| crystal | space group | method | result | expt. |
|---|---|---|---|---|
| BiSbGa2Te6 | #6 | SevenNet-0+D3(BJ) (machine-learned potential) | modulus of rigidity (Hill average) 9.45 GPa; E_Hill 25.43 GPa; Poisson's ratio from the Hill-averaged bulk and shear moduli 0.346 | - |
| TiSiC2 | #186 | PBE | modulus of rigidity (Hill average) 75.20 GPa; E_Hill 197.8 GPa; elastic constant C11 331.2 GPa; elastic constant C12 108.6 GPa; elastic constant C13 93.59 GPa | - |
| TaNb2C3 | Immm | MACE-MPA-0 (machine-learned potential) | modulus of rigidity (Hill average) 193.4 GPa; E_Hill 490.2 GPa; Poisson's ratio from the Hill-averaged bulk and shear moduli 0.268; polycrystalline longitudinal sound velocity 7.877 km/s; polycrystalline transverse sound velocity 4.438 km/s; elastic Debye temperature θD 654.0 K | - |
| InAlAsBi | #160 | PET-OMAD-S (machine-learned potential) | modulus of rigidity (Hill average) 20.86 GPa; E_Hill 54.46 GPa; elastic constant C11 79.56 GPa; elastic constant C12 32.94 GPa; elastic constant C13 27.87 GPa; elastic constant C33 83.67 GPa | - |
| Cd6ZnHg3Se2Te8 | #5 | Stillinger-Weber (force field) | modulus of rigidity (Hill average) 19.73 GPa; E_Hill 51.71 GPa; highest phonon frequency at q = 0 for the cell used in the calculation 251.6 cm-1; mixing enthalpy with respect to I-4m2 Cd3Hg2SeTe4 and I-4m2 Cd3Zn2SeTe4 0.615 meV per atom; Poisson's ratio from the Hill-averaged bulk and shear moduli 0.311; polycrystalline longitudinal sound velocity 3.313 km/s | - |
| ordered In0.75Ga0.25Se | #8 | MACE-MPA-0+D3(BJ) (machine-learned potential) | modulus of rigidity (Hill average) 15.58 GPa; E_Hill 39.46 GPa; Poisson's ratio from the Hill-averaged bulk and shear moduli 0.266 | - |
| ZrTi4N5 | Immm | MACE-MPA-0 (machine-learned potential) | modulus of rigidity (Hill average) 139.2 GPa; E_Hill 351.3 GPa; Poisson's ratio from the Hill-averaged bulk and shear moduli 0.262; polycrystalline longitudinal sound velocity 8.659 km/s; polycrystalline transverse sound velocity 4.915 km/s; elastic Debye temperature θD 751.0 K | - |
| TiGeO4 | #65 | MACE-MPA-0 (machine-learned potential) | modulus of rigidity (Hill average) 111.4 GPa; E_Hill 279.2 GPa | - |
| Nb2O5 (niobium oxide) | #55 | MACE-MPA-0 (machine-learned potential) | modulus of rigidity (Hill average) 20.26 GPa; E_Hill 51.34 GPa | Nb2O5 (P2/m): shear modulus = 58.5 GPa (polycrystal, 295 K, sonic resonance); Nb2O5 (phase not stated): Young's modulus = 171 GPa (ceramic, 298 K, extrapolated to zero porosity) |
| NbV2Si6 | C222 | PET-OMAD-S (machine-learned potential) | modulus of rigidity (Hill average) 128.4 GPa; E_Hill 308.1 GPa | - |
| ordered PbTe0.75S0.25 | #221 | PET-OMat-S (machine-learned potential) | modulus of rigidity (Hill average) 20.51 GPa; E_Hill 53.06 GPa; Poisson's ratio from the Hill-averaged bulk and shear moduli 0.294; polycrystalline longitudinal sound velocity 3.021 km/s; polycrystalline transverse sound velocity 1.633 km/s; elastic Debye temperature θD 168.2 K | - |
| GaAl3As2P2 | #6 | SevenNet-0 (machine-learned potential) | modulus of rigidity (Hill average) 34.69 GPa; E_Hill 90.60 GPa; Poisson's ratio from the Hill-averaged bulk and shear moduli 0.306; Vickers hardness HV from an empirical formula 5.238 GPa; polycrystalline longitudinal sound velocity 6.047 km/s; polycrystalline transverse sound velocity 3.198 km/s | - |
| Fe2SeTe | P-6m2 | PET-OMat-S (machine-learned potential) | modulus of rigidity (Hill average) 16.51 GPa; E_Hill 45.35 GPa; elastic constant C11 110.8 GPa; elastic constant C12 76.00 GPa; elastic constant C13 39.10 GPa; elastic constant C33 59.57 GPa | - |
| La3Rh3Sn2Sb (lanthanum rhodium tin antimonide) | #38 | MACE-MPA-0 (machine-learned potential) | modulus of rigidity (Hill average) 35.77 GPa; E_Hill 94.92 GPa; highest phonon frequency at q = 0 for the cell used in the calculation 176.6 cm-1; mixing enthalpy with respect to P-62m LaRhSn and P-62m LaRhSb -6.522 meV per atom; Poisson's ratio from the Hill-averaged bulk and shear moduli 0.327; polycrystalline longitudinal sound velocity 4.022 km/s | - |
| IrPtCo2Ni4Si8 | #8 | MACE-MPA-0 (machine-learned potential) | modulus of rigidity (Hill average) 80.20 GPa; E_Hill 208.5 GPa; highest phonon frequency at q = 0 for the cell used in the calculation 395.0 cm-1; mixing enthalpy with respect to Pm IrCoNi2Si4 and Pm PtCoNi2Si4 -0.435 meV per atom | - |
| Sb2SSeTe | R3m | MACE-MPA-0+D3(BJ) (machine-learned potential) | modulus of rigidity (Hill average) 18.70 GPa; E_Hill 49.17 GPa; elastic constant C11 75.23 GPa; elastic constant C12 30.04 GPa; elastic constant C13 34.15 GPa; elastic constant C33 54.60 GPa | - |
| B2PN | #115 | LDA | modulus of rigidity (Hill average) 222.6 GPa; E_Hill 510.8 GPa; elastic constant C11 538.0 GPa; elastic constant C12 41.45 GPa | - |
| ordered Sb2Se1.5Te1.5 | #12 | PBEsol | modulus of rigidity (Hill average) 21.18 GPa; E_Hill 52.70 GPa; Poisson's ratio from the Hill-averaged bulk and shear moduli 0.244; polycrystalline longitudinal sound velocity 3.160 km/s; polycrystalline transverse sound velocity 1.839 km/s; elastic Debye temperature θD 196.9 K | - |
| SnSi5GeC5 | #6 | PET-MAD-S 1.6 (machine-learned potential) | modulus of rigidity (Hill average) 124.9 GPa; E_Hill 300.4 GPa; highest phonon frequency at q = 0 for the cell used in the calculation 822.2 cm-1; mixing enthalpy with respect to Pm SnSi5Ge6 and Pm SnSi5C6 250.7 meV per atom; Poisson's ratio from the Hill-averaged bulk and shear moduli 0.203; Vickers hardness HV from an empirical formula 18.86 GPa | - |
| In6Te3Se2S | #156 | PBE+D3(BJ) | modulus of rigidity (Hill average) 14.18 GPa; E_Hill 36.01 GPa; elastic constant C11 58.13 GPa; elastic constant C12 18.50 GPa; elastic constant C13 13.97 GPa | - |
| anatase TiO2 | #141 | MACE-MPA-0 (machine-learned potential) | modulus of rigidity (Hill average) 55.69 GPa; E_Hill 151.1 GPa; elastic constant C11 287.4 GPa; elastic constant C12 160.2 GPa; elastic constant C13 137.1 GPa; elastic constant C33 190.8 GPa | TiO2 (phase not stated): Young's modulus = 290 GPa (ceramic); TiO2 (rutile, P42/mnm): shear modulus = 115 GPa |
| Co3Ag3Sn2 | Pmm2 | PET-OMat-S (machine-learned potential) | modulus of rigidity (Hill average) 23.38 GPa; E_Hill 64.29 GPa; highest phonon frequency at q = 0 for the cell used in the calculation 194.5 cm-1; Poisson's ratio from the Hill-averaged bulk and shear moduli 0.375; polycrystalline longitudinal sound velocity 3.524 km/s; polycrystalline transverse sound velocity 1.578 km/s | - |
| Hf2ZrW3N6 (hafnium zirconium tungsten nitride) | #143 | PET-MAD-S 1.6 (machine-learned potential) | modulus of rigidity (Hill average) 156.3 GPa; E_Hill 396.1 GPa; highest phonon frequency at q = 0 for the cell used in the calculation 709.1 cm-1; mixing enthalpy with respect to P-6 HfWN2 and P-6 ZrWN2 1.777 meV per atom; Poisson's ratio from the Hill-averaged bulk and shear moduli 0.267; polycrystalline longitudinal sound velocity 6.179 km/s | - |
| MgCdGe2As4 | #82 | PBEsol | modulus of rigidity (Hill average) 26.78 GPa; E_Hill 69.87 GPa; highest phonon frequency at q = 0 for the cell used in the calculation 292.0 cm-1; mixing enthalpy with respect to I-42d CdGeAs2 and I-42d MgGeAs2 -0.564 meV per atom; Poisson's ratio from the Hill-averaged bulk and shear moduli 0.304; polycrystalline longitudinal sound velocity 4.424 km/s | - |